Ruddlesden-Popper Sr2MnO4 by DFT-PBEsol => volume 13 Å3/atom; vs expt.: volume = 12.80 Å³/atom (diffraction)
Mn2ZrGeO6 (No. 146) by DFT-PBEsol => volume 11 Å3/atom
cubic perovskite barium zirconate, +0.75% uniaxial strain along [001] by DFT-PBE => volume 15 Å3/atom; vs expt.: unstrained BaZrO3 (Pm-3m): volume = 14.73 Å³/atom (diffraction)
Al4P3As (I-42m) by DFT-PBEsol => volume 21 Å3/atom
Pb2HfSnO6 (Amm2) by SevenNet-0 (machine-learned potential) => volume 14 Å3/atom
TaReS4 (P-6m2), at 2 GPa by rev-vdW-DF2 => volume 18 Å3/atom
Ga4P3Sb (No. 38), +1% uniaxial strain along [100] by PET-OMAD-S (machine-learned potential) => volume 22 Å3/atom
ScTe (P63/mmc) by DFT-PBEsol => volume 24 Å3/atom; vs expt.: volume = 24.71 Å³/atom (293 K, diffraction)
Mo2Ni3P (P63/mmc) by DFT-PBE => volume 12 Å3/atom
Heusler LiAg2In by DFT-PBEsol => volume 17 Å3/atom; vs expt.: volume = 17.72 Å³/atom (diffraction)
SnGeSb4Te8 (Cm), +1% uniaxial strain along [001] by DFT-PBE => volume 35 Å3/atom
dititanium carbide (Ti2C) (No. 227), -0.5% biaxial strain in the (001) plane by DFT-PBEsol => volume 13 Å3/atom
In2Ga3P2As3 (Imm2), at 2 GPa by DFT-PBEsol => volume 23 Å3/atom
zinc-blende SiGe (No. 216) by DFT-PBE => volume 22 Å3/atom
HfZrGe2O8 (No. 82) by MACE-MPA-0 (machine-learned potential) => volume 11 Å3/atom
FeSi-type cobalt monosilicide by DFT (LDA) => volume 10 Å3/atom